DFT results

Task: estimate the B3LYP result for Ag2CdGeS4 (I-42m) (+1% uniaxial strain along [100]).
Answer: calculated minimum direct band gap 1.913 eV
In experiments on unstrained Ag2CdGeS4 (Pna21), the band gap is 2.32 eV (UV/vis/NIR diffuse reflectance).

Task: estimate the DFT-HSE06 result for monoclinic Rb4HClBr2 (P2/m, No. 10).
Answer: calculated minimum direct band gap 4.685 eV

Task: estimate the PBE0 result for rhombohedral AgAsSe2 (R3m, No. 160) (fixed NaAsSe2 cell).
Answer: calculated minimum direct band gap 1.641 eV
As measured, unstrained AgAsSe2 (rocksalt (B1), Fm-3m) has a band gap of 0.9 eV.

Q: What does DFT-HSE06 give for enargite-type copper thiophosphate (biaxial ε∥ = +0.8%, (001) plane)?
A: The calculated minimum direct band gap is 2.337 eV.

Task: estimate the DFT-HSE06 result for B1 zinc(II) oxide (+1.5% [001] uniaxial strain).
Answer: calculated minimum direct band gap 3.765 eV
As measured, unstrained ZnO (wurtzite, P63mc) has a band gap of 3.2 eV.

Task: estimate the SCAN0 result for zinc-blende CdS (F-43m).
Answer: calculated minimum direct band gap 2.983 eV
Experiment gives it a band gap of 2.53 eV (zincblende, 0 K, direct).

Q: What does HSE12s give for InAl6N7 (R3m) (+1% uniaxial strain along [0001])?
A: The calculated minimum direct band gap is 2.525 eV.

Q: What does HISS give for trigonal In2Cu3ScO6 (P-3m1, No. 164)?
A: The calculated minimum direct band gap is 3.789 eV.

Task: estimate the DFT-r2SCAN result for Cs3RbN6Br2 (P4).
Answer: calculated minimum direct band gap 4.614 eV

Task: estimate the DFT-HSE06 result for rhombohedral PdCa2Se (R-3m, No. 166).
Answer: calculated minimum direct band gap 0.560 eV

Q: What does HSE12 give for CdHgSeTe (R3m) (+2% biaxial strain in the (0001) plane)?
A: The calculated minimum direct band gap is 0.484 eV, the energy relative to the unstrained structure is 6.418 meV per atom and the avg. in-plane stress (+ = tension) is 1.578 GPa.

Q: What does DFT-r2SCAN give for rhombohedral Sc2SbAsO6 (R3m, No. 160)?
A: The calculated minimum direct band gap is 4.439 eV.

Q: What does DD-RSH-CAM give for orthorhombic Pd3Na2O4 (Immm, No. 71) (-2% [001] uniaxial strain)?
A: The calculated minimum direct band gap is 2.890 eV.

Q: What does DFT-r2SCAN give for SrAl4S7 (C2/c) (-2% uniaxial strain along [010])?
A: The calculated minimum direct band gap is 3.426 eV.

Task: estimate the BEEF-vdW result for Mg2Zn4S5Se (Pmm2).
Answer: calculated minimum direct band gap 0.325 eV

Q: What does DFT-PBEsol give for tetragonal InSr2O3H (I4mm, No. 107)?
A: The calculated minimum direct band gap is 3.193 eV.

Task: estimate the DFT-HSE06 result for monoclinic InAlLa2O6 (P21/c, No. 14).
Answer: calculated minimum direct band gap 5.963 eV

Task: estimate the AM05 result for orthorhombic HgMg3O4 (Imm2, No. 44).
Answer: calculated minimum direct band gap 1.106 eV

Task: estimate the DD-r2SCANH result for scheelite-type strontium molybdate.
Answer: calculated minimum direct band gap 6.656 eV

Q: What does DD-r2SCANH give for SiF4 (I-43m)?
A: The calculated minimum direct band gap is 16.21 eV.

Task: estimate the DFT-HSE06 result for tetragonal Mg4K2Cs2SbAs3 (I4mm, No. 107) (biaxial ε∥ = +0.75%, (001) plane).
Answer: calculated minimum direct band gap 1.668 eV, energy relative to the unstrained structure 0.562 meV per atom and avg. in-plane stress (+ = tension) 0.383 GPa

Q: What does r2SCAN+D3(BJ)-ATM give for monoclinic ZnSr2O2Br2 (C2/m, No. 12) (biaxial ε∥ = +1%, (100) plane)?
A: The calculated minimum direct band gap is 4.385 eV.

Task: estimate the DFT-HSE06 result for trigonal GeSc4STe6 (P-3m1, No. 164).
Answer: calculated minimum direct band gap 1.285 eV and direction-averaged hole mass mh (harmonic mean) 0.375 m_e

Q: What does HSE06+D3 give for monoclinic TaRbSI4 (C2, No. 5) (fixed RbTaSBr4 cell) (remark: doubtful: it relaxed to a cell whose proportions differ from the given one's by over 8%)?
A: The calculated minimum direct band gap is 1.964 eV.